DFT results

With r2SCAN, we obtain for intermetallic Sr<sub>2</sub>Pd<sub>2</sub>Bi (Immm) a theoretical VBM–CBM gap of 0.00 eV.
With HSE06, we obtain for barium ruthenium molybdenum oxide (Ba<sub>12</sub>Ru<sub>3</sub>MoO<sub>28</sub>) (P1) a theoretical VBM–CBM gap of 0.49 eV.
Calculations on palladium tin selenide (PdSnSe<sub>2</sub>) (Pbcm) with r2SCAN yield a theoretical VBM–CBM gap of 0.00 eV.
Calculations on BiCu3Se4 (I-42m) with HSE06 yield a theoretical VBM–CBM gap of 0.00 eV.
In the lab, KNi2S2 (I4/mmm) shows a band gap of 0 eV (a metal, no gap). Calculations on KNi2S2 (P-3m1) with r2SCAN yield a theoretical VBM–CBM gap of 0.00 eV.
Calculations on InSe<sub>3</sub>Si (P-31m) with HSE06 yield a theoretical VBM–CBM gap of 1.74 eV.
In experiments on CuGaTe2 (I-42d), the band gap is 1.24 eV (at about 300 K). With r2SCANh, we obtain for chalcopyrite CuGaTe2 (I-42d) a theoretical VBM–CBM gap of 1.33 eV.
In experiments on As2Te3 (monoclinic, C2/m), the band gap is 1.0 eV (0 K). With vdW-DF-cx, we obtain for rhombohedral arsenic(III) telluride a theoretical VBM–CBM gap of 0.00 eV.
Calculations on copper magnesium gallium selenide (CuMg<sub>2</sub>GaSe<sub>4</sub>) (I-4) with r2SCAN yield a theoretical VBM–CBM gap of 1.46 eV.
With GW (G0W0 from r2SCAN), we obtain for BiGa<sub>15</sub>Ge<sub>8</sub>N<sub>32</sub>Zn<sub>8</sub> (I-4) (start: r²SCAN) a theoretical VBM–CBM gap of 1.67 eV.
Calculations on zirconium selenide (Zr<sub>13</sub>Se<sub>24</sub>) (R-3) with r2SCAN+rVV10 yield a theoretical VBM–CBM gap of 0.00 eV.
Calculations on magnesium zinc sulfide (Mg<sub>2</sub>ZnS<sub>3</sub>) (Cc) with evGW0 yield a theoretical VBM–CBM gap of 5.10 eV.
In the lab, NaCuZrSe3 (Pnma) shows a band gap of 1.0 eV (powder, diffuse reflectance). With HSE06, we obtain for sodium copper zirconium selenide (NaCuZrSe<sub>3</sub>) (Pnma) a theoretical VBM–CBM gap of 1.03 eV.
With r2SCAN, we obtain for intermetallic UCu<sub>5</sub>Al<sub>7</sub> (Imm2) a theoretical VBM–CBM gap of 0.00 eV.
With HSE06, we obtain for BaGe4O9 (C2) a theoretical VBM–CBM gap of 4.89 eV.
With r2SCAN, we obtain for lithium barium tantalum oxide (LiBa<sub>4</sub>Ta<sub>3</sub>O<sub>12</sub>) (Im-3m) a theoretical VBM–CBM gap of 3.41 eV.
Calculations on CuAg3In (Pnma) with r2SCAN yield a theoretical VBM–CBM gap of 0.00 eV.
With HSE06, we obtain for PdCrSbO6 (P42nm) a theoretical VBM–CBM gap of 2.09 eV.
As measured, Gd2MoO6 (C2/c) has a band gap of 3.28 eV (powder, absorption edge from reflection spectrum). With r2SCANh, we obtain for Gd2MoO6 (C2/c) a theoretical VBM–CBM gap of 3.30 eV.
With HSE06, we obtain for CdCu<sub>2</sub>SSe<sub>3</sub>Si (Cm) a theoretical VBM–CBM gap of 1.71 eV.
With HSE06, we obtain for zinc beryllium oxide (ZnBeO<sub>2</sub>) (I-42d) a theoretical VBM–CBM gap of 4.61 eV.
Calculations on intermetallic Ta<sub>5</sub>Co (C2/m) with r2SCAN yield a theoretical VBM–CBM gap of 0.00 eV.
Calculations on intermetallic ScPtAl (Pnma) with r2SCANh yield a theoretical VBM–CBM gap of 0.00 eV.
With DD-r2SCANH with spin-orbit coupling, we obtain for GeS<sub>4</sub>Sc<sub>2</sub> (Pnma) a theoretical VBM–CBM gap of 2.01 eV.